At the vdW-DF-cx level, Fe2P-type Pd2Ge shows an enthalpy of formation of -0.6 eV per atom. According to DFT-LDA, C49 zirconium disilicide has a shear modulus (isotropic average) of 106 GPa, an E (polycrystalline average) of 255 GPa, an isotropic transverse contraction ratio of 0.199, an elastic stiffness coefficient c11 of 261 GPa, an elastic stiffness coefficient c12 of 87.1 GPa and an elastic stiffness coefficient c13 of 101 GPa. Measurements on it find a Young's modulus of 234.8 GPa (ceramic, 293 K, hot pressed, grain size 20-30 um) and a Poisson's ratio of 0.22. At the rev-vdW-DF2 level, orthorhombic iodine shows an a of 7.336 Å, a unit-cell edge length b of 4.524 Å and a lattice parameter c of 9.689 Å. In experiments on it, a = 7.258, b = 4.783, c = 9.824 Å (293 K, selected crystallographic value, on the paper's own axes). At the r2SCAN+D4 level, calcite-type iron borate (remark: with HSE06's ε∞) shows a highest zone-center phonon frequency with LO-TO splitting of 1393 1/cm. According to GLLB-SC, Pb2VO2(SeO3)2Cl (P21, #4) (r²SCAN-relaxed geometry) has a calculated band-gap energy of 2.1 eV. Experimentally, Pb2VO2(SeO3)2Cl (monoclinic) has a band gap of 2.41 eV. At the r2SCAN+D3 level, ZrS3 (P21/m) (remark: the highest polar mode's) shows a zone-centre transverse optical phonon frequency of 537 1/cm. At the B3LYP level, Fe2VSn (Fm-3m, #225) shows an a of 6.155 Å. In experiments on it, a = 5.959 Å (diffraction). At the r2SCAN meta-GGA level, CrB-type yttrium monosilicide shows a lattice parameter c of 3.839 Å. Experiment gives it a = 4.26, b = 10.53, c = 3.83 Å (orthorhombic Cmcm, 300 K, powder XRD, on the paper's own axes). At the r2SCAN meta-GGA level, Pb7O4(BO3)Br3 (C2/c, #15) shows an enthalpy of formation of -1.5 eV per atom. According to PBE+D3, MgAl2O4 spinel (Fd-3m) (remark: the highest polar mode's) has a zone-centre transverse optical phonon frequency of 663 1/cm. According to revPBE+D3, Ba3Tb2P4S16 (Pbcn, #60) (remark: 4f levels left out) has a calculated direct gap E_g^dir of 2.32 eV. At the HSE06+D3 level, monoclinic neodymium phosphate shows a volume per atom of 12 Å3/atom. Experimentally, NdPO4 (P21/c) has a volume of 12.14 Å³/atom (diffraction).